Simulation summary

## Mg3Pd6AgAu2 (C2/m)
PET-OMAD-S (machine-learned potential) results
transverse speed of sound in a polycrystal: 2.192 km/s
elastic Debye temperature: 293.7 K

## wurtzite-derived Zn2PN3
HSE06 hybrid DFT results
calculated band gap: 4.2 eV
observed: optical gap 3.7 eV (at an unstated temperature, by diffuse reflectance spectroscopy, on a powder)

## CsLaSe2 (P-3m1)
DFT (PBEsol) results
elastic constant C13: 18.18 GPa
elastic constant C33: 62.51 GPa
elastic constant C44: 13.93 GPa
Poisson's ratio (Hill average): 0.287
longitudinal speed of sound in a polycrystal: 3.299 km/s
transverse speed of sound in a polycrystal: 1.802 km/s

## Zr5Co (P4/mmm), +1.5% shear deformation between [100] and [001]
HSE06 hybrid DFT results
remark: without LO-TO splitting
highest zone-center phonon frequency: 213 cm⁻¹

## calcium ferrite-type strontium scandate
DFT (PBEsol) results
formation energy: -3.4 eV per atom

## Cu2InAlS4 (I-42m), [001] axis strained uniaxially by -3%
PET-OMAD-S (machine-learned potential) results
energy relative to the unstrained cell: 2.408 meV/atom
uniaxial stress, positive in tension: -1.336 GPa

## MgIr2Ga (P4/mmm)
PET-OMAD-S (machine-learned potential) results
remark: without LO-TO splitting
highest zone-center phonon frequency: 354 cm⁻¹

## ferroelectric LiTaO3 (R3c), +3% uniaxial strain along [0001]
DFT (PBEsol) results
remark: doubtful
lattice thermal conductivity along the c axis at 300 K: 6.818 W/(m K)
observed: unstrained LiTaO3 (R3c): thermal conductivity 4.04 W/(m K) (single crystal, manufacturer's value)

## Ti6Si2C (P-62m)
DFT-LDA results
formation energy: -0.7 eV per atom

## chalcopyrite AgAlSe2 (I-42d)
DFT (PBEsol) results
lowest optical phonon at the zone centre (negative if imaginary): 24.98 cm⁻¹

## Hf4N (Cmmm), with the lattice vectors of Ti4N
MACE-MPA-0 (machine-learned potential) results
remark: without LO-TO splitting
highest zone-center phonon frequency: 693 cm⁻¹

## HfTiSe3Te (P3m1)
PBEsol+DMFT results
largest lasting moment of a d shell in the paramagnet: 0.116 μB
largest instantaneous moment of a d shell: 1.455 μB
mass enhancement of the quasiparticles: 1.122